PaGeTe in I4/mmm, no. 139
functional: DFT (r2SCAN)
volume: 25.2 Å³/atom

TiO2 in Pbcn
functional: DFT (r2SCAN)
volume: 10.3 Å³/atom
observed: TiO2 (P42/mnm): volume 10.38 Å³/atom (diffraction)

CrRh in P63/mmc
functional: DFT (r2SCAN)
volume: 13.7 Å³/atom

SrBe3O4 in P-62c, no. 190
functional: r2SCANh
volume: 10.1 Å³/atom
observed: volume 10.21 Å³/atom (diffraction)

GdU2SbO4 in P4/mmm, no. 123
functional: DFT (r2SCAN)
density: 9.94 g/cm³
cohesive energy: 6.66 eV/atom

Cs2AgFeF6 in Fm-3m, no. 225
functional: r2SCAN+U
energy of formation: -2.59 eV/atom

NdSbTe in I4/mmm, no. 139
functional: DFT-PBE
volume: 30.3 Å³/atom

orthorhombic-II ZrO2
functional: DFT-PBE
volume: 10.3 Å³/atom
observed: ZrO2 (P21/c): volume 11.72 Å³/atom (diffraction)

Cu2V2O7 in Fdd2
functional: r2SCAN+U
density: 4.03 g/cm³
energy above competing phases: 7 meV/atom
observed: density 3.969 g/cm³ (α, single crystal, measured density)

Fe2OCl4 in Pmmn, no. 59
functional: DFT (r2SCAN)
volume: 24.9 Å³/atom

L12 Mn3Ge in Pm-3m
functional: DFT (r2SCAN)
gain of a non-collinear order over the lowest collinear one: 94.7 meV per magnetic atom
gain of a non-collinear order with the crystal held: 113.4 meV per magnetic atom
gain of the lowest order found, collinear or not, over the try's own: 123.6 meV per magnetic atom
angle between the nearest spins that lie on no one line: 108 °
net moment per magnetic atom with spins free to turn: 1.23 μB
magnetisation with spins free to turn: 0.77 T

BaSrCrF6 in Pmmm
functional: r2SCAN+U
energy of formation: -3.52 eV/atom